Compound & Symmetry & Case & Functional & Remark & Result & experimental value \\
\hline
VIrRhCo & Pmmm & external pressure of 8 GPa & LDA & - & V/N 12.0 Å³ per atom & - \\
Nb5Cd2 & I4/mmm & keeping the Nb5Au2 lattice & r²SCAN & - & average nearest-neighbor distance 2.799 Å; average Cd-site bond length (14 nearest neighbors) 3.084 Å & - \\
Lu2ZnPtO6 & C2/m & - & TASK & doubtful & conduction-band effective mass 1.96 m_e & - \\
Ba4Cu8SnBiAs6 & I-42m & - & PET-OMat-S (machine-learned potential) & - & lowest ω_opt(Γ) (< 0 if imaginary) 42.95 cm^-1 & - \\
V15Mn & Cmmm & - & PET-OMat-S (machine-learned potential) & without LO-TO splitting & maximum zone-center phonon frequency (no LO-TO splitting) 275 cm^-1 & - \\
LuHgSn2 & P4/nmm & - & r²SCAN-L & doubtful: it includes the strain energy of another functional's geometry & ΔHf -0.25 eV/atom & - \\
Au2InAsSe4 & I-4 & on the lattice of Au2GaAsSe4 & HSE12s & - & calculated energy band gap 0.88 eV & - \\
GeSiO3 & P2/c & - & SevenNet-0 (machine-learned potential) & - & ΔHf -2.15 eV/atom & - \\
BaAg2VTeS2Se & P1 & keeping the BaAg2HfTeS2Se lattice & PBEsol & - & average DOS within approximately ±0.2 eV of the Fermi level 0.429 states/eV per atom; spin polarization near the Fermi level 99.98 %; maximum local spin moment 1.043 Bohr magnetons & - \\
HfVBr6 & P-31m & two-up, one-down spin sequence & rev-vdW-DF2 & - & maximum local spin moment 2.432 Bohr magnetons; energy with respect to the calculation started from parallel spins -44.85 meV per V atom & - \\
TaLi5Zn4 & P4/mmm & - & LDA & doubtful & average DOS within approximately ±0.2 eV of the Fermi level 0.466 states/eV per atom & - \\
Eu4PdCuZn2 & P-6m2 & - & BEEF-vdW & doubtful & average DOS within approximately ±0.2 eV of the Fermi level 0.901 states/eV per atom & - \\
Cs3NbO4 & Imm2 & - & LAK & - & conduction-band effective mass 0.55 m_e & - \\
Ge2S3H2 & R-3 & external pressure of 1.5 GPa & HSE06+D3 & - & calculated minimum direct band gap 3.582 eV & - \\
TaNbO5 & Cm & sheared by +1.5% between the [001] and [010] axes & MACE-MPA-0 (machine-learned potential) & - & energy difference ΔE with respect to the unstrained lattice 0.346 meV/atom; shear stress 0.385 GPa & - \\
Pb3Mg2Se5 & R-3m & ε_biax = -1% in the (11-20) plane & r²SCAN & - & energy difference ΔE with respect to the unstrained lattice 1.656 meV/atom; mean in-plane stress σ∥ (positive = tensile) -1.013 GPa & - \\
TiRe2S4Se2 & P3m1 & external pressure of 2 GPa & r²SCAN+D3(BJ) & - & average DOS within approximately ±0.2 eV of the Fermi level 0.571 states/eV per atom & - \\
CoFe & P-3m1 & - & PET-OMat-S (machine-learned potential) & not the ground state & V/N 10.6 Å³ per atom & CoFe (Pm-3m): volume 11.66 Å³/atom (diffraction) \\
Rb2ZrI3Br3 & R-3m & external pressure of 3 GPa & PET-OMAD-S (machine-learned potential) & - & V/N 32.5 Å³ per atom & - \\
C4Cl6Ge2O4Ru & P21/c & external pressure of 4 GPa & r²SCAN+rVV10 & - & conduction-band effective mass 5.31 m_e & - \\
Ca2Ti2SnO8 & C2/m & - & r²SCAN+D3(BJ)-ATM & - & static relative permittivity 25.5 & - \\
InCu3Se2 & C2/m & - & HSE06 & doubtful: it includes the strain energy of another functional's geometry & ΔHf -0.25 eV/atom & - \\
NbNi3Si2 & C2/m & - & HISS & - & average DOS within approximately ±0.4 eV of the Fermi level 0.382 states/eV per atom & - \\
RhFe7 & Fm-3m & - & MACE-MPA-0 (machine-learned potential) & - & V/N 12.4 Å³ per atom & - \\
SrBaZrVO6 & F-43m & - & LDA & - & net spin moment 0.09 μ_B/atom & - \\
Ti5Pt3Ni2Ge5 & C2 & - & r²SCAN & - & V/N 16.5 Å³ per atom & - \\
HfTa2TiO8 & P2/m & at 2.5 GPa & PBEsol & - & net spin moment 0.11 μ_B/atom & - \\
La6C2BiSb & Fm-3m & - & MACE-MPA-0 (machine-learned potential) & - & speed of sound (longitudinal, polycrystalline) 3.460 km/s; transverse acoustic velocity vT in polycrystalline form 1.823 km/s; ΘD (elastic) 201.5 K & - \\
YCuCoGe2 & I-4m2 & - & r²SCAN & - & net spin moment 0.31 μ_B/atom & - \\
ZrNi2Ge & P63/mmc & - & LDA & - & average DOS within approximately ±0.2 eV of the Fermi level 0.723 states/eV per atom & - \\
CuFeO2 & P63/mmc & ferromagnetic alignment & PBEsol & - & calculated energy band gap 0.00 eV & CuFeO2 (R-3m): optical gap 1.47 eV (at an unstated temperature) \\
Ru2Cu3PtAl6 & P4/mmm & - & HISS & - & V/N 13.3 Å³ per atom & - \\